| compound | space group | case | functional | remark | theoretical bandgap [eV] | experiment |
|---|---|---|---|---|---|---|
| HfTiO4 (hafnium titanate) | P21/m | - | GLLB-SC | - | 5.41 | HfTiO4 (orthorhombic, Pbcn): optical gap = 3.42 eV (film, annealed, indirect allowed transition, XPS Hf:Ti 0.38:0.62, optical absorption) |
| KLaHfTiO6 | F-43m | - | HSE06 | - | 3.83 | - |
| In2O3 (indium sesquioxide) | P3121 | (0001) face, t_film = 9.8 Å | PBEsol | - | 0.56 | bulk In2O3 (Ia-3): band gap = 2.7 eV (300 K, indirect) |
| SnS2 (tin(IV) sulfide) | Fd-3m | - | HSE06@PBE | - | 2.01 | SnS2 (P-3m1): band gap = 2.31 eV |
| SnHfSiO6 | P2 | - | PBEsol | - | 3.48 | - |
| 4H-germanium | - | (0001) face, H-terminated 13.1 Å slab | r2SCAN | - | 0.52 | - |
| SrSi2 (strontium disilicide) | R-3m | (11-20) face, t_film = 7.8 Å | PBE | - | 0.00 | bulk SrSi2 (SrSi2 type, P4332): band gap = 0.04 eV (thermal gap from carrier density at 180-300 K, Hall carrier density) |
| MgZnI4 | P2/m | - | GLLB-SC | - | 3.03 | - |
| CsTlF3 | Fm-3m | - | HSE06@PBE | - | 3.28 | - |
| Sb4Se3Te3 | C2/m | - | PBE+D3 | doubtful: the gap is so narrow that the bands may be crossed or inverted | 0.02 | Sb2Se1.5Te1.5 (alloy): optical gap = 0.09 eV (optical properties) |
| Ga2AlNAs2 | I-4m2 | - | HSE06 | - | 0.60 | - |
| BP (boron phosphide) | P63/mmc | free-standing 2D crystal, 5-layer stack | PBEsol | - | 0.00 | bulk BP (F-43m): band gap = 2.2 eV (powder, optical spectroscopy) |
| Cd4Se3Te | Pmm2 | - | HSE06@PBE | - | 1.01 | - |
| Hg3ZnSe2Te2 | Cm | (010) face, t_film = 4.4 Å | r2SCAN+rVV10 | - | 1.69 | - |
| In2GaP2As | P3m1 | (11-20) surface, 8.2 Å film | HSE03 | - | 1.67 | - |
| VO2 (vanadium dioxide) | - | (001) thin film, ≈7 Å thick, V → Nb substitution at the outermost V sites | revPBE | - | 0.00 | - |